{"compound": "tetragonal AgRu4MoNb2", "space_group": "P4/mmm", "system": "biaxial ε∥ = -1%, (001) plane", "method": "r2SCAN meta-GGA", "lattice constant a [Å]": 4.329, "lattice constant c [Å]": 6.543, "density [g/cm³]": 10.75, "mean distance to the nearest neighbour [Å]": 2.691, "shortest distance from Mo to its first shell of neighbours [Å]": 2.668, "longest distance from Mo to its first shell of neighbours [Å]": 2.668}
{"compound": "YZrTiNi9", "space_group": "R3m", "method": "r2SCAN meta-GGA", "lattice constant a [Å]": 4.800, "lattice constant c [Å]": 23.46, "density [g/cm³]": 8.048, "mean distance to the nearest neighbour [Å]": 2.465, "shortest distance from Ti to its first shell of neighbours [Å]": 2.694, "longest distance from Ti to its first shell of neighbours [Å]": 3.212}
{"compound": "orthorhombic SrP6", "space_group": "Fddd", "system": "pressure: 4 GPa", "method": "DFT (PBEsol)", "lattice constant a [Å]": 5.081, "lattice constant b [Å]": 10.73, "lattice constant c [Å]": 18.75, "density [g/cm³]": 3.553, "mean distance to the nearest neighbour [Å]": 2.357, "shortest distance from Sr to its first shell of neighbours [Å]": 2.933}
{"compound": "triclinic C4H8N3O4P", "space_group": "P1", "system": "pressure: 3 GPa", "method": "HSE06+D3", "lattice constant a [Å]": 4.472, "lattice constant b [Å]": 6.029, "lattice constant c [Å]": 6.353, "density [g/cm³]": 1.931, "mean distance to the nearest neighbour [Å]": 1.152, "shortest distance from P to its first shell of neighbours [Å]": 1.385, "measured": "C4H8N3O4P (P1): a = 4.562, b = 6.474, c = 6.593 Å (single crystal, 293 K, single-crystal X-ray diffraction, on the paper's own axes)"}